Calculated properties

Within PET-MAD-S 1.6 (machine-learned potential), TiTaNbRu3 (P4mm) is found to have a c44 of 75.38 GPa, a Hill-averaged Poisson ratio of 0.340, an aggregate compressional wave velocity V_P of 4.882 km s⁻¹, a speed of sound (shear waves, polycrystal) of 2.403 km s⁻¹ and an elastic Debye temperature θ_D of 322.4 K.
Within r2SCAN, substitutional tellurium (Te_Ge) (site 2 of 2) in ST12 Ge (8.33% Te doping) is found to have a c of 7.271 Å, an average of the 4 shortest interatomic distances from the doping site of 2.915 Å and a change in average atomic volume of 7.298 %.
An aluminum substitutional on manganese (Al_Mn) in rhombohedral MnCoLa2O6 (1 of 4 replaced) was studied in HSE06 (remark: doubtful: the cell isn't fully relaxed), where its density of states within about 0.4 eV of the Fermi energy equals 0.000 states/eV per atom, its total spin moment per cell equals 22 Bohr magnetons and its largest local spin magnetic moment μ_spin equals 3.122 Bohr magnetons.
PdCo (#51) was studied in LDA, where its density of states within about 0.4 eV of the Fermi energy equals 1.188 states/eV per atom, its degree of spin polarisation around E_F equals -73.98 % and its largest local spin magnetic moment μ_spin equals 1.812 Bohr magnetons. When Co0.5Pd0.5 (alloy, Fm-3m) is measured, the ordered moment is 1.97 μB (for Co, magnetic diffuse neutron scattering).
Zn2Si2PAs3 (#5) was studied in PBEsol, where its G_VRH equals 46.90 GPa, its VRH Young's modulus equals 117.6 GPa, its Hill-averaged Poisson ratio equals 0.254, its aggregate compressional wave velocity V_P equals 5.656 km s⁻¹, its speed of sound (shear waves, polycrystal) equals 3.248 km s⁻¹ and its elastic Debye temperature θ_D equals 391.4 K.
A neutral O vacancy (site 2 of 3) in BaV2O6 (C2/m) (27-atom cell, from the pure elements) was studied in PBEsol, where its ΔE_f equals 4.38 eV.
Within mBEEF, a lutetium substitutional on yttrium (Lu_Y) in Ir4YSr (#216) (1 of 4 replaced) is found to have a density of states within about 0.4 eV of the Fermi energy of 0.782 states/eV per atom.
Within rev-vdW-DF2, a neutral N interstitial in pyrite-type PdN2 (Pa-3) (48-atom cell, Pd-rich) (remark: doubtful: it includes the strain energy of another functional's geometry) is found to have a ΔE_f of 2.72 eV.
Within r2SCAN, a (100) slab of In2Au2La (#139) (t_film = 8.7 Å) is found to have an E_surf of 0.91 J/m2.
Within r2SCAN, Bi2In2Ba2P (#12) is found to have a lattice parameter a of 13.17 Å, a cell parameter along the b axis of 4.376 Å and a c of 8.694 Å.
Within HSEsol, a nickel substitutional on copper (Ni_Cu) in CuPt6W (#123) (1 of 4 replaced) is found to have a density of states within about 0.4 eV of the Fermi energy of 0.465 states/eV per atom, a degree of spin polarisation around E_F of -4.88 %, a total spin moment per cell of 1.224 Bohr magnetons and a largest local spin magnetic moment μ_spin of 0.998 Bohr magnetons.
A neutral ruthenium monovacancy (V_Ru) in Zn5Ag2Ru (#69) (simulation box of 32 atoms) was studied in HSE06, where its density of states within about 0.4 eV of the Fermi energy equals 0.267 states/eV per atom.
CrMo2TiC4 (#25) was studied in mBEEF, where its magnetic moment per atom equals 0.14 μB/atom.
LaO2 (#2) was studied in SevenNet-l3i5 (machine-learned potential), where its ΔE_f equals -2.86 eV/atom.
A zinc substitutional on iron (Zn_Fe) in Ir4Fe (#12) (1 of 6 replaced) was studied in r2SCAN, where its lattice parameter a equals 8.504 Å, its cell parameter along the b axis equals 3.836 Å, its c equals 6.017 Å, its average of the 12 shortest interatomic distances from the doping site equals 2.716 Å and its change in average atomic volume equals 0.246 %.
Within HSE06, Hg substituting for Cu (site 1 of 2) in Cu3AsS4 (Pmn21) (1 in 12) (remark: doubtful) is found to have a calculated widest band gap in the vicinity of the Fermi level of 0.737 eV. Measurements on undoped Cu3AsS4 (Pmn21) find a band gap of 1.24 eV.
Within HSE06, a (001) slab of Au6Pd2Hf (#12) (t_film = 12.3 Å) is found to have a work function Φ of 4.72 eV.
Within PBEsol, a tin substitutional on aluminum (Sn_Al) in AlZn8Sc3 (#160) (1 of 4 replaced) is found to have a substitution energy E_sub of 0.14 eV.
Mo2N (#59) was studied in r²SCAN-L, where its density of states within about 0.4 eV of the Fermi energy equals 0.419 states/eV per atom.
GaIr4Y4 (#12) was studied in r2SCAN, where its density of states within about 0.4 eV of the Fermi energy equals 0.539 states/eV per atom.
A (100) surface slab of ZnPt5Mn2 (thickness ≈ 8 Å, indexed as {110} in the underlying cubic cell) was studied in BEEF-vdW, where its work function Φ equals 4.86 eV.
Within r2SCAN, a (110) slab of Co5Si (#123) (t_film = 3.6 Å) is found to have a magnetic moment per atom of 1.37 μB/atom.
Within r²SCAN+D3(BJ), a (001) slab of scheelite-type VScO4 (#88) (t_film = 7.9 Å) is found to have an E_surf of 0.92 J/m2.
A germanium substitutional on antimony (Ge_Sb) in ScYSb2 (#166) (1 of 14 replaced) was studied in PET-OMat-S (machine-learned potential), where its substitution energy E_sub equals 0.78 eV.
Within HSE06, GaZn2Sc (#123) is found to have a B_0 of 80 GPa.
Within PBEsol, a (010) slab of Ba2Se3 (#2) (t_film = 14.7 Å) is found to have a CBM depth below vacuum of 2.04 eV.
Within LDA, a (11-20) slab of SnCa2Te3 (#164) (t_film = 8.9 Å) is found to have a calculated E_gap of 1.32 eV.
Within PBEsol, a neutral zinc-on-tellurium antisite (Zn_Te) (site 3 of 3) in Zn3MgSeTe3 (#160) (simulation box of 32 atoms) (remark: doubtful) is found to have a total spin moment per cell of 0.221 Bohr magnetons and a largest local spin magnetic moment μ_spin of 0.026 Bohr magnetons.
Within vdW-DF2, a (101) film of Mg5PdAg4 (about 13 Å thick ({510} on the underlying cubic axes), with Au for the outermost Ag) is found to have a work function Φ of 4.10 eV.
Within OFR2, a tin substitutional on indium (Sn_In) in InAg5 (#160) (1 of 4 replaced) (remark: doubtful: it includes the strain energy of another functional's geometry) is found to have a substitution energy E_sub of 0.33 eV.
Within PBEsol, a (100) slab of Sc2Ca2Sb2P (#139) (t_film = 7.2 Å) is found to have a work function Φ of 3.43 eV.
A (100) film of Fr4OCl2 (about 14 Å thick (on the ordered crystal's own axes), with Rb for the outermost Fr) was studied in optPBE-vdW, where its CBM depth below vacuum equals 2.27 eV.